ordered Cd0.25Zn0.75O in R3m, biaxially strained by -2.4% in the (11-20) plane, cell otherwise fixed | r2SCAN+D3(BJ)-ATM | calculated band gap 0.53 eV [measured: Cd0.25Zn0.75O (alloy, P63mc): band gap = 2.46 eV (film, near-band-edge luminescence)]
CaAu2In in P4/mmm | GAM | density of states within about 0.2 eV of the Fermi level 0.378 states/eV per atom | mean Fermi velocity 8.752 10⁵ m/s | shear modulus (Hill average) 23.58 GPa | Young's modulus (Hill average) 60.21 GPa | elastic constant C11 76.32 GPa | elastic constant C12 19.49 GPa
YZrLi2 in Fm-3m | HISS | calculated band gap 0.00 eV
Lu5YO9 in P31m, in the La5YO9 lattice | HSE06 | mean distance to the nearest neighbour 2.190 Å | mean distance from the Lu site to its first shell of neighbours 2.384 Å
Sr2CaSbCl3 in P4/mmm | PBEsol | elastic constant C33 89.73 GPa | elastic constant C44 13.59 GPa | highest zone-centre vibration of the computed cell 239.7 cm⁻¹ | Poisson's ratio (Hill average) 0.239 | longitudinal speed of sound in a polycrystal 4.239 km/s | transverse speed of sound in a polycrystal 2.481 km/s
AlB3P3As in Pm | r2SCAN | electron effective mass 0.35 m_e
Hf3TiC2N2 in P-6m2 | LDA | density of states within about 0.2 eV of the Fermi level 0.308 states/eV per atom
GaTeS in Cmcm, at 4.5 GPa | HSE06 (remark: without LO-TO splitting) | highest zone-center phonon 305 cm-1